With revPBE, we obtain for GeSi2 (P3m1) a calculated smallest direct gap of 1.092 eV. Calculations on an isolated sheet of Sb$_2$Te$_3$ with RPBE (remark: doubtful) yield a calculated smallest direct gap of 1.034 eV. Calculations on Cu$_2$O (Pn-3m) with HSE06 hybrid DFT yield a calculated smallest direct gap of 2.097 eV. In experiments on it, the band gap is 2.0 eV (0 K). With HSE06 hybrid DFT, we obtain for PCl5 (P21/c) a calculated smallest direct gap of 3.891 eV. Calculations on Ca$_2$GeO$_4$ (P2$_1$/c) with DFT (PBEsol) yield a calculated smallest direct gap of 3.994 eV. With HSE06 hybrid DFT, we obtain for ordered AlP$_{0.2}$As$_{0.8}$ (R3m) (+1% equibiaxial strain in (0001)) a calculated smallest direct gap of 2.670 eV. With HSE06@PBE, we obtain for antifluorite Li$_2$Te (Fm-3m) a calculated smallest direct gap of 3.932 eV. With GW (G₀W₀@PBE), we obtain for ZrHf$_2$SSe$_5$ (P3m1) a calculated smallest direct gap of 1.946 eV. Calculations on α-cristobalite SiO2 (P43212) (at 7.5 GPa) with HSEsol yield a calculated smallest direct gap of 7.591 eV. Experiment gives SiO2 (P42/mnm) at ambient pressure an optical gap of 8.75 eV (single crystal, 290 K, optical absorption threshold). With DFT-LDA, we obtain for PbSnF$_2$Br$_2$ (P4mm) (same cell size and shape as PbSnF$_2$Cl$_2$) a calculated smallest direct gap of 1.944 eV. With MS2, we obtain for an isolated sheet of GaGeTe a calculated smallest direct gap of 1.380 eV. With PBE0@PBE, we obtain for BaSnZr2O6 (Pmm2) (+1% biaxial strain in the (001) plane) a calculated smallest direct gap of 4.796 eV. With GW (G₀W₀@PBE), we obtain for t-HfO$_2$ (-1% equibiaxial strain in (001)) a calculated smallest direct gap of 6.434 eV. In the lab, unstrained HfO2 (phase not stated) shows a smallest direct gap of 5.9 eV. With rVV10, we obtain for LaAlO$_3$ (Imma) a calculated smallest direct gap of 3.900 eV. When LaAlO3 (perovskite, R-3c) is measured, the band gap is 5.6 eV. Calculations on CsLiZnF$_4$ (P4/mmm) (P = 4 GPa) with DFT (PBE) yield a calculated smallest direct gap of 5.279 eV. Calculations on an isolated sheet of BN (-1.5% in-plane biaxial strain) with DFT (PBE) yield a calculated smallest direct gap of 4.784 eV. With DFT (PBEsol), we obtain for Cd$_6$SSe$_2$Te$_3$ (Cm) a calculated smallest direct gap of 0.185 eV. Calculations on HfSi$_3$O$_8$ (P3) (same cell size and shape as GeSi$_3$O$_8$) with HSE06@PBE yield a calculated smallest direct gap of 6.976 eV. With PW91, we obtain for wurtzite CdSe (P63mc) (+0.5% uniaxial strain along [0001]) a calculated smallest direct gap of 0.479 eV. Measurements on unstrained CdSe (wurtzite, P63mc) find a band gap of 1.73 eV (at Γ). Calculations on PbHfO$_3$ (Pnma) with HSE06@PBE yield a calculated smallest direct gap of 3.735 eV. Experimentally, PbHfO3 (perovskite, Pbam) has a band gap of 3.4 eV (optical measurement). With HSE06 hybrid DFT, we obtain for In$_4$Te$_2$SeS (P3m1) (uniaxial strain ε = +1% along [11-20]) (remark: doubtful: the step to a band edge, which was taken from another method's bands, may not hold here) a calculated smallest direct gap of 0.493 eV. With RPBE+D3, we obtain for Bi$_2$Sb$_2$Se$_3$Te$_3$ (Cm) (uniaxial strain ε = -3% along [010]) (remark: doubtful: the gap is so narrow that the bands may be crossed or inverted) a calculated smallest direct gap of 0.136 eV. With HSE06@PBE, we obtain for ordered Ba$_{0.75}$Sr$_{0.25}$O (Pm-3m) (uniaxial strain ε = +3% along [001]) a calculated smallest direct gap of 3.560 eV. Calculations on Ba$_2$ScTaO$_6$ (P4/mmm) with revTPSS yield a calculated smallest direct gap of 1.226 eV. Measurements on Ba2ScTaO6 (Fm-3m) find a band gap of 4.66 eV (powder, diffuse reflectance). Calculations on Ga$_4$TeSe$_2$S (P3m1) (-3.6% equibiaxial strain in (0001)) with DFT-LDA (remark: doubtful: the gap is so narrow that the bands may be crossed or inverted) yield a calculated smallest direct gap of 0.501 eV. With PBE0, we obtain for AuAlTeSe (Pmm2) (P = 2 GPa) a calculated smallest direct gap of 0.297 eV. Calculations on PbCu2S2 (I4/mmm) with r2SCAN meta-GGA yield a calculated smallest direct gap of 0.381 eV. With DFT (PBEsol), we obtain for ordered GeS$_{0.5}$Te$_{0.5}$ (Cm) a calculated smallest direct gap of 0.423 eV. Calculations on Pb$_9$TiO$_{11}$ (P4) (-1.5% equibiaxial strain in (001)) with DFT-LDA yield a calculated smallest direct gap of 1.908 eV. Calculations on ordered AlP$_{0.5}$Sb$_{0.5}$ (R3m) (ε$_{biax}$ = -2.4% in the (11-20) plane, all other strains zero) with DFT (PBEsol) (remark: doubtful: the gap is so narrow that the bands may be crossed or inverted) yield a calculated smallest direct gap of 0.344 eV. With DFT (PBEsol), we obtain for GaAl$_2$BN$_4$ (P3m1) a calculated smallest direct gap of 3.489 eV. Calculations on GaB$_2$As$_3$ (P3m1) with DFT (PBEsol) (remark: doubtful: the gap is so narrow that the bands may be crossed or inverted) yield a calculated smallest direct gap of 0.487 eV.